{"formula": "LaY2RhPd2Si3", "sg": "#38", "xc": "r2SCAN", "optical reflectance for 589 nm light [%]": 47.45, "real part of the complex refractive index at 589 nm": 3.479, "extinction coefficient k at 589 nm": 2.533, "real part of the complex refractive index at 193 nm": 1.697, "extinction coefficient k at 193 nm": 2.160}
{"formula": "ordered Sn0.5Si0.5C3", "sg": "#38", "case": "uniaxial strain ε = +1% along [010]", "xc": "r2SCAN+rVV10", "longest Sn–neighbour distance in the first coordination sphere [Å]": 2.215, "mean transverse normal strain [%]": -0.264}
{"formula": "Sc4N2Te3", "sg": "#62", "case": "uniaxial strain ε = +3% along [100]", "xc": "PET-MAD-S 1.6 (machine-learned potential)", "V/N [A^3/atom]": 23.0}
{"formula": "tungsten selenide WSe2", "sg": "#187", "case": "under an applied pressure of 2 GPa", "xc": "GW (G₀W₀@PBEsol)", "computed smallest direct gap [eV]": 2.222, "measured": "WSe2 (P63/mmc): smallest direct gap = 1.69 eV (as the energy of the A exciton, extrapolated to 0 K, by reflectance contrast spectroscopy, on a flake 20 nm thick)"}
{"formula": "zinc cobalt sulfide ZnCoS2", "sg": "#115", "case": "lattice parameters set to ZnCoSe2 values", "xc": "LDA", "net magnetic moment μ [μB per atom]": 0.00}
{"formula": "lanthanum tin oxide La6Sn3O2", "sg": "#139", "xc": "BEEF-vdW", "heat of formation [eV atom⁻¹]": -1.53}
{"formula": "ordered Pd2In0.5Ga2.5", "sg": "#8", "xc": "SOGGA", "heat of formation [eV atom⁻¹]": -0.55}
{"formula": "Li2CdGeSe2Te2", "sg": "#42", "xc": "SevenNet-0 (machine-learned potential)", "V/N [A^3/atom]": 28.6}
{"formula": "Ta-Ti-Co compound TaTiCo6", "sg": "#107", "xc": "r2SCAN", "remark": "doubtful", "optical reflectance for 589 nm light [%]": 58.63, "real part of the complex refractive index at 589 nm": 5.001, "extinction coefficient k at 589 nm": 3.513, "real part of the complex refractive index at 193 nm": 0.958, "extinction coefficient k at 193 nm": 2.327}
{"formula": "Mg2Hg2BeZn3S8", "sg": "#6", "xc": "HSE06", "threshold energy for strong absorption (10 per micrometer) [eV]": 3.671, "optical reflectance for 589 nm light [%]": 18.75, "real part of the complex refractive index at 589 nm": 2.527, "extinction coefficient k at 589 nm": 0.025, "real part of the complex refractive index at 193 nm": 2.669, "extinction coefficient k at 193 nm": 1.178}
{"formula": "ZrTi3S8", "sg": "R-3m", "xc": "HSE06+D3(BJ)", "effective mass of electrons [m0]": 0.43}
{"formula": "SnSeO", "sg": "#144", "xc": "TASK", "harmonic mean of the directional hole effective masses [m0]": 1.543}
{"formula": "AmOI", "case": "2D sheet", "xc": "WC", "net magnetic moment μ [μB per atom]": 2.00}
{"formula": "zirconium iron carbide ZrFeC2", "sg": "#129", "xc": "PBEsol", "wavenumber of the lowest-lying optical phonon at the Brillouin zone centre (negative if imaginary) [1/cm]": 118.5}
{"formula": "Ta-Pt compound TaPt", "sg": "#51", "xc": "PET-OMat-S (machine-learned potential)", "remark": "without LO-TO splitting", "top zone-centre optical mode [1/cm]": 164}
{"formula": "strontium gold germanide SrAuGe2", "sg": "#63", "case": "biaxially strained by -1% in the (001) plane", "xc": "BLYP", "N(E) within ~0.2 eV of EF [states/eV per atom]": 0.391}
{"formula": "Mn-Pt-Cd compound MnPt4Cd3", "sg": "#47", "xc": "LDA", "N(E) within ~0.2 eV of EF [states/eV per atom]": 0.293, "spin polarization near EF [%]": -12.08, "max. atomic spin moment ms [Bohr magnetons]": 3.810}
{"formula": "Ir-Ni compound Ir5Ni3", "sg": "#119", "case": "biaxially strained by -1.6% in the (001) plane", "xc": "HISS+SOC", "N(E) within ~0.2 eV of EF [states/eV per atom]": 0.784}
{"formula": "Ag-Ga-Sn compound Ag12Ga3Sn", "sg": "#123", "xc": "PBEsol", "wavenumber of the lowest-lying optical phonon at the Brillouin zone centre (negative if imaginary) [1/cm]": 38.52}
{"formula": "CdInGaGeN4", "sg": "#82", "case": "under uniaxial strain of -3% in the [100] direction, other dimensions fixed", "xc": "HSE06", "computed smallest direct gap [eV]": 1.973, "harmonic mean of the directional hole effective masses [m0]": 0.418, "strain energy per atom [meV atom⁻¹]": 9.355, "applied uniaxial stress (σ > 0 for tension) [GPa]": -7.444}
{"formula": "Pd-Al compound Pd5Al3", "sg": "#65", "xc": "LDA", "computed bandgap [eV]": 0.00}
{"formula": "Ba2Zn7Cd", "sg": "P-4m2", "case": "+2% uniaxial strain along [110]", "xc": "SevenNet-0 (machine-learned potential)", "strain energy per atom [meV atom⁻¹]": 0.459, "applied uniaxial stress (σ > 0 for tension) [GPa]": 0.318}
{"formula": "Li-Hf-Pd compound LiHfPd2", "sg": "#225", "xc": "r2SCAN", "V/N [A^3/atom]": 16.0}
{"formula": "C2H4O2SSe", "sg": "#7", "case": "under an applied pressure of 6 GPa", "xc": "r2SCAN+D3(BJ)", "longest O–neighbour distance in the first coordination sphere [Å]": 1.447, "volume change [%]": -17.67}
{"formula": "Y-Fe-In compound Y2Fe2In", "sg": "#65", "xc": "r2SCAN+rVV10", "computed bandgap [eV]": 0.00}
{"formula": "Pt-Pd-In compound Pt3Pd2In", "sg": "#70", "case": "under biaxial strain of -3% in the (001) plane, other dimensions fixed", "xc": "PBEsol", "N(E) within ~0.4 eV of EF [states/eV per atom]": 0.788, "average in-plane normal stress (+ tensile, − compressive) [GPa]": -17.55}
{"formula": "C15b CaMgNi4", "xc": "PBEsol", "V/N [A^3/atom]": 13.7}
{"formula": "Pu-Ni compound PuNi3", "sg": "#221", "xc": "AM05", "remark": "doubtful", "net magnetic moment μ [μB per atom]": 1.08}
{"formula": "CF4", "sg": "Cmc21", "case": "at 1 GPa", "xc": "r2SCAN+D3(BJ)", "remark": "doubtful", "harmonic mean of the directional hole effective masses [m0]": 6.371}
{"formula": "lead selenide PbSe3", "sg": "#11", "xc": "vdW-DF2", "heat of formation [eV atom⁻¹]": -0.24}
{"formula": "hafnium molybdenum tungsten nitride HfMoWN3", "sg": "#44", "case": "under an applied pressure of 7.5 GPa", "xc": "r2SCAN+SOC", "N(E) within ~0.2 eV of EF [states/eV per atom]": 0.469}
{"formula": "Rh-Sn compound RhSn2", "sg": "#140", "case": "biaxially strained by -1% in the (110) plane", "xc": "PBEsol", "computed bandgap [eV]": 0.00, "measured": "unstrained RhSn2 (C16, I4/mcm): band gap = 0 eV (a metal, no gap)"}